Computed values

VZr5C6 in C2/m, monoclinic, -0.75% biaxial strain in the (001) plane; DFT-r2SCAN; cell length a: 5.625 Å; b-axis lattice constant: 9.746 Å; cell parameter along the c axis: 5.683 Å; volumetric mass density: 6.541 g/cm^3; mean NN distance: 2.260 Å; shortest bond length from Zr to its first coordination sphere: 2.300 Å
MnRb2CsO4 in I-42m, tetragonal, at 1.5 GPa; DFT-HSE06; cell length a: 6.657 Å; cell parameter along the c axis: 7.554 Å; volumetric mass density: 4.194 g/cm^3; mean NN distance: 2.122 Å; shortest bond length from Cs to its first coordination sphere: 3.144 Å; longest Cs–neighbour distance in the first coordination sphere: 3.827 Å
InTlCs2Cl6 in P4/mmm, tetragonal; DFT-r2SCAN; cell length a: 5.537 Å; cell parameter along the c axis: 10.91 Å; volumetric mass density: 3.962 g/cm^3; mean NN distance: 2.870 Å
C5H10N10O2 in P-1, triclinic; r2SCAN+D3(BJ) (remark: doubtful: two programs disagree under rVV10); cell length a: 7.170 Å; vs measured: a = 7.296, b = 7.97, c = 10.126 Å (single crystal, 100 K, single-crystal X-ray diffraction, on the paper's own axes)